Q: What does PBE give for B2 TiAl?
A: The density of states within about 0.2 eV of the Fermi energy is 1.139 states/eV per atom and the average Fermi velocity is 2.743 10⁵ m/s.

Task: estimate the SevenNet-l3i5 (machine-learned potential) result for InGaS$_3$ [C2/m] (remark: without LO-TO splitting).
Answer: highest optical phonon frequency at Γ 351 cm⁻¹

Task: estimate the PBEsol result for ordered In$_{0.5}$GaAl$_{0.5}$Se$_3$ [R3] (uniaxial [0001] strain of -3%).
Answer: strain-induced change in total energy 6.010 meV atom⁻¹ and uniaxial stress (tension positive) -2.813 GPa

Task: estimate the PBEsol result for Zr3N2O3 [Cmcm] (+1% uniaxial strain along [001], other dimensions held).
Answer: avg. NN distance r$_{NN}$ 2.100 Å, distance from zirconium to the closest atom in its first coordination shell 2.079 Å and longest center-to-vertex distance in the Zr coordination polyhedron 2.329 Å

Q: What does PBE give for MnN [Fm-3m] (remark: not the ground state)?
A: The mean atomic volume is 9 A^3/atom.

Q: What does PET-OMat-S (machine-learned potential) give for MgHg3Se2Te2 [P3m1]?
A: The ΔE$_f$ is -0.4 eV/atom.

Task: estimate the r2SCAN result for ordered Si$_{1.5}$Ge$_{0.5}$C [Cm] (remark: doubtful: it includes the strain energy of another functional's geometry).
Answer: ΔE$_f$ 0.5 eV/atom

Task: estimate the PBEsol result for ordered BeZn$_{0.5}$Cd$_{1.5}$O$_3$ [P1] (remark: doubtful).
Answer: hole conductivity effective mass (directional harmonic mean) 0.456 mₑ

Task: estimate the r2SCAN result for PdNi$_3$Si$_4$ [Pm].
Answer: average of the 10 shortest interatomic distances from the Pd site 2.574 Å

Q: What does LDA give for CoNi$_2$ [P$\bar{3}$m1]?
A: The density of states within about 0.2 eV of the Fermi energy is 1.193 states/eV per atom, the average Fermi velocity is 3.079 10⁵ m/s, the spin polarisation in the vicinity of the Fermi level is -74.21 % and the maximum local spin moment is 1.753 Bohr magnetons.

Task: estimate the PBE+D3(BJ) result for HfSSe [C2/m].
Answer: hole conductivity effective mass (directional harmonic mean) 0.281 mₑ

Task: estimate the PBEsol result for NbRu$_4$MoC$_6$ [P$\bar{6}$m2] (uniaxial [0001] strain of +3%).
Answer: density of states within about 0.4 eV of the Fermi energy 0.529 states/eV per atom, strain-induced change in total energy 17.65 meV atom⁻¹ and uniaxial stress (tension positive) 18.83 GPa

Task: estimate the PBEsol result for tetragonal LiInO$_2$ ((001) biaxial strain, ε = +1.5%).
Answer: electron effective mass m* 0.30 mₑ

Experimentally, Bi0.5Na0.5TiO3 (rhombohedral perovskite, R3c) has a band gap of 3.3 eV.
Q: What does r2SCAN+rVV10 give for NaBiTi$_2$O$_6$ [R3]?
A: The calculated minimum direct energy gap is 3.203 eV.

Q: What does PBEsol give for TiNbSiGe [Pmmm] (uniaxial [001] strain of +1%)?
A: The unit-cell parameter a is 3.556 Å, the lattice parameter b is 4.584 Å, the lattice constant c is 7.609 Å, the theoretical density is 6.465 g cm⁻³, the avg. NN distance r$_{NN}$ is 2.585 Å and the distance from germanium to the closest atom in its first coordination shell is 2.561 Å.

Q: What does LDA give for ScSnSe$_2$I [I$\bar{4}$m2]?
A: The mean atomic volume is 32 A^3/atom.

Q: What does LDA give for HgMnSeTe [P3m1]?
A: The mean atomic volume is 28 A^3/atom.

Task: estimate the PET-OMat-S (machine-learned potential) result for La$_3$AgSiS$_7$ [P6$_3$] (uniaxial [0001] strain of -1.5%).
Answer: strain-induced change in total energy 1.301 meV atom⁻¹ and uniaxial stress (tension positive) -1.232 GPa

Q: What does PBE give for NaLiVO$_2$ [Cm] (uniaxial [010] strain of -0.75%)?
A: The longest center-to-vertex distance in the Li coordination polyhedron is 1.987 Å and the average transverse strain is 0.106 %.

Task: estimate the PBE+D3(BJ) result for W$_3$NbS$_8$ [P$\bar{6}$m2].
Answer: unit-cell parameter a 3.188 Å, lattice constant c 24.08 Å, theoretical density 7.059 g cm⁻³, avg. NN distance r$_{NN}$ 2.421 Å, distance from tungsten to the closest atom in its first coordination shell 2.413 Å and longest center-to-vertex distance in the W coordination polyhedron 2.414 Å

Task: estimate the r2SCAN+rVV10 result for Cr3NbN4 [P4/mmm] (on the lattice of Ti3NbN4).
Answer: density of states within about 0.2 eV of the Fermi energy 0.290 states/eV per atom, spin polarisation in the vicinity of the Fermi level 2.00 % and maximum local spin moment 2.945 Bohr magnetons

Q: What does PBEsol give for Co$_2$Ni$_3$Si$_{10}$ [R$\bar{3}$m]?
A: The ΔE$_f$ is -0.5 eV/atom.

Experimentally, unstrained SrTiO3 (perovskite, Pm-3m) has a band gap of 3.25 eV (indirect).
Task: estimate the PBE result for SrTiO$_3$ [Imma] (uniaxial [100] strain of -1%).
Answer: calculated energy gap 2.0 eV

Q: What does PBEsol give for Nb4Te3 [R-3m] (on the lattice of Bi4Te3)?
A: The avg. NN distance r$_{NN}$ is 2.748 Å and the avg. 1NN shell distance (Nb site) is 2.760 Å.